Simulation summary

SrAg2S2 (P-3m1, No. 164) by HSE → calculated smallest direct gap 1.932 eV
Rb2CdF2Br2 (I4/mmm, No. 139) by WC → calculated smallest direct gap 3.172 eV
Mg2SiO4 (P-3m1, No. 164), +2.4% uniaxial deformation along [1-100], cell otherwise fixed by PBEsol+D3(BJ) → calculated smallest direct gap 4.644 eV; vs observed: unstrained Mg2SiO4 (forsterite, Pnma): optical gap 7.5 eV (single crystal, onset of absorption, possibly excitonic, band gap may be higher, optical transmission)
Li2BaSnO4 (I-42m, No. 121) by r²SCAN → calculated smallest direct gap 3.316 eV
SiO2 (I4_1/amd, No. 141), lattice parameters set to GeO2 values by LC-ωPBE → calculated smallest direct gap 11.93 eV; vs observed: unstrained SiO2 (P42/mnm): optical gap 8.75 eV (single crystal, 290 K, optical absorption threshold)
anatase TiO2 (I4_1/amd, No. 141), +1.6% (001) biaxial strain, out-of-plane dimension fixed by DFT-LDA → calculated smallest direct gap 2.291 eV; vs observed: unstrained TiO2 (anatase, I41/amd): smallest direct gap 3.5 eV
Na2AgF3 (Immm, No. 71) by DD-r2SCANH → calculated smallest direct gap 7.034 eV
SrS2 (Immm, No. 71), lattice parameters set to BaS2 values by HSE → calculated smallest direct gap 2.919 eV
Sn3MgO4 (Amm2, No. 38) by HSE → calculated smallest direct gap 2.950 eV
Sc3InN4 (I4/mmm, No. 139), P = 6 GPa by HSE03 → calculated smallest direct gap 1.565 eV
Mg4HgO5 (I4/m, No. 87) by TPSSh → calculated smallest direct gap 2.934 eV
KNaNb2O6 (Pm, No. 6) by HSE → calculated smallest direct gap 3.743 eV
MgTiRhGa (F-43m) by TM → calculated smallest direct gap 1.321 eV
MgHg2Zn2Te5 (Imm2, No. 44) by HSE → calculated smallest direct gap 1.123 eV
Cs2CdZnF6 (Fm-3m) by HSE → calculated smallest direct gap 5.693 eV
MgZnCdHgSe4 (I-4, No. 82) by GLLB-SC → calculated smallest direct gap 1.669 eV
LuCaPO (R-3m, No. 166) by HSE → calculated smallest direct gap 2.759 eV
Sr3AsClBr2 (P4/mmm, No. 123) by DFT-LDA → calculated smallest direct gap 1.381 eV
InGa3P3As (R3m, No. 160), (0001) in-plane biaxial strain of -0.5% by r2SCAN0 → calculated smallest direct gap 2.102 eV
CdHfO3 (Cmcm, No. 63) by HSE → calculated smallest direct gap 4.234 eV
BeO (I4/m, No. 87), (001) in-plane biaxial strain of +4.5% by r²SCAN → calculated smallest direct gap 6.532 eV; vs observed: unstrained BeO (wurtzite, P63mc): band gap 10.59 eV
Ca4AsP11 (P1, No. 1) by HSE → calculated smallest direct gap 1.989 eV
NbOFBr2 (C2) by optB88-vdW → calculated smallest direct gap 1.903 eV
Cu2Ga2SO3 (Cm, No. 8) by LC-ωPBE → calculated smallest direct gap 6.763 eV